First-principles data

[r2SCAN+U] Fr2NaTiF6 in No. 12: formation enthalpy = -3.3 eV per atom
[r2SCAN+rVV10] C8H3Cl2CuNO4 in No. 14: formation enthalpy = -0.3 eV per atom
[r2SCAN] LaNb3O9 in C2/m: formation enthalpy = -3.1 eV per atom
[r2SCAN+rVV10] Sr2YSe3 in No. 164: formation enthalpy = -2.2 eV per atom
[r2SCAN] K2LuIO6 in No. 225: formation enthalpy = -1.9 eV per atom
[r2SCAN] Sc5GaAl4 in P4/mmm: formation enthalpy = -0.5 eV per atom
[r2SCAN] Mn2Sb3 in No. 167: formation enthalpy = -0.1 eV per atom
[r2SCAN] Ca2Pd2Pt in No. 71: formation enthalpy = -0.8 eV per atom
[r2SCAN] SrPt4Ga2Al in No. 166: formation enthalpy = -0.9 eV per atom
[r2SCAN] Y2Co2Cu in No. 71: formation enthalpy = -0.1 eV per atom
[r2SCAN] Zr8C4N3 in No. 12: formation enthalpy = -1.4 eV per atom
[r2SCAN+rVV10] Ca6Bi3O2 in I4/mmm: formation enthalpy = -1.8 eV per atom
[r2SCAN+rVV10] C26H20N2O2S4 in P-1: formation enthalpy = -0.1 eV per atom
[r2SCAN] RuRhZnSb in F-43m: formation enthalpy = -0.3 eV per atom
[r2SCAN] SrBiO2(NO3) in No. 8: formation enthalpy = -1.5 eV per atom
[r2SCAN] Ni2CuAl in No. 65: formation enthalpy = -0.3 eV per atom [lab value: Ni2CuAl (alloy, Pm-3m): formation enthalpy -155.6 kJ/mol (high-temperature direct reaction calorimetry)]